{"formula": "ordered MgS0.25Te0.75", "sg": "No. 8", "case": "+2% biaxial strain parallel to (001)", "xc": "r²SCAN", "static ε_r": 7.5}
{"formula": "Al5C3N", "sg": "P63mc", "case": "+3% biaxial strain in the (10-10) plane, other dimensions held", "xc": "r²SCAN", "static ε_r": 15.6}
{"formula": "Mg5SSeTe3", "sg": "R3m", "xc": "r²SCAN", "static ε_r": 7.3}
{"formula": "Sc2B2O4SeS", "sg": "No. 8", "xc": "GGA-PBEsol", "static ε_r": 15.2}
{"formula": "orthorhombic lanthanum gallate", "case": "+1.5% biaxial strain parallel to (001)", "xc": "GGA-PBEsol", "static ε_r": 28.0, "observed": "unstrained LaGaO3 (Pnma): static permittivity = 26 (low-frequency dielectric measurement)"}
{"formula": "MgCaO2 (magnesium calcium oxide)", "sg": "No. 166", "case": "-2.4% biaxial strain parallel to (0001)", "xc": "r2SCAN+D3(BJ)", "static ε_r": 11.2}
{"formula": "wurtzite silicon carbide", "case": "under +4.5% shear between [1-100] and [11-20]", "xc": "GGA-PBEsol", "static ε_r": 10.7, "observed": "unstrained SiC (4H, P63mc): static permittivity = 9.66 (300 K)"}
{"formula": "CdSnO3 (cadmium metastannate)", "sg": "No. 11", "case": "uniaxially strained by -0.75% along [010]", "xc": "GGA-PBEsol", "remark": "doubtful", "static ε_r": 10.4}
{"formula": "NaScBi2O6", "sg": "R3", "xc": "r²SCAN", "remark": "doubtful", "static ε_r": 22.3}
{"formula": "ScSr2SbO6", "sg": "No. 87", "xc": "r2SCAN+D3(BJ)", "static ε_r": 19.2, "observed": "ScSr2SbO6 (tetragonal): static permittivity = 12.5 (at 1 MHz)"}
{"formula": "K4Se3S", "sg": "P3m1", "xc": "r2SCAN+D3(BJ)", "static ε_r": 6.2}
{"formula": "RbMgAgTe2 (rubidium magnesium silver telluride)", "sg": "No. 119", "case": "uniaxially strained by +0.5% along [001]", "xc": "GGA-PBEsol", "static ε_r": 11.5}
{"formula": "Ruddlesden-Popper ZrBa2O4", "sg": "No. 139", "case": "-4.5% (001) biaxial strain, out-of-plane dimension fixed", "xc": "r²SCAN", "static ε_r": 23.9}
{"formula": "AlInBeTeSe3", "sg": "No. 1", "case": "external pressure of 1.5 GPa", "xc": "GGA-PBEsol", "remark": "doubtful", "static ε_r": 10.7}
{"formula": "SiSe2 (silicon diselenide)", "sg": "No. 154", "xc": "r²SCAN", "static ε_r": 9.4}
{"formula": "Na2AsPS4", "sg": "No. 1", "case": "uniaxially strained by +2% along [001]", "xc": "GGA-PBEsol", "static ε_r": 8.6}
{"formula": "Mg2Cd2SSe2Te", "sg": "Amm2", "xc": "r²SCAN", "static ε_r": 8.4}
{"formula": "CaInAlSe4 (calcium indium aluminum selenide)", "sg": "No. 82", "xc": "GGA-PBEsol", "static ε_r": 11.3}
{"formula": "Tl2SrPbBr6 (thallium strontium lead bromide)", "sg": "No. 146", "xc": "GGA-PBEsol", "static ε_r": 11.4}
{"formula": "CaMgS2 (calcium magnesium sulfide)", "sg": "No. 63", "xc": "GGA-PBEsol", "static ε_r": 21.0}
{"formula": "FrBrCl", "sg": "No. 12", "case": "external pressure of 2 GPa", "xc": "r²SCAN", "static ε_r": 8.2}
{"formula": "chalcopyrite CuBS2", "case": "+0.75% biaxial strain parallel to (100)", "xc": "r²SCAN", "static ε_r": 9.1}
{"formula": "YAlF6 (yttrium aluminum fluoride)", "sg": "No. 225", "case": "-1.5% biaxial strain parallel to (001)", "xc": "BLYP", "static ε_r": 5.4}
{"formula": "ordered BeCd0.5Zn0.5S2", "sg": "No. 156", "xc": "GAM", "static ε_r": 9.4}